DFT results

When Ir2In3 (P-3m1) is calculated with MACE-MPA-0 (machine-learned potential), the mean atomic volume is 20.0 A^3/atom.
We ran MACE-MPA-0 (machine-learned potential) on Sc2HfNbGe2 (P-4m2) and found that its mean atomic volume is 19.7 A^3/atom.
We ran PBEsol on Ni2PtAuBi6 (Pm) and found that its mean atomic volume is 23.4 A^3/atom.
When beta-cristobalite SiO2 (I-42d) is calculated with PET-OMAD-S (machine-learned potential), the mean atomic volume is 15.3 A^3/atom. In the lab, SiO2 (P3221) shows a volume of 12.58 Å³/atom (298 K, diffraction).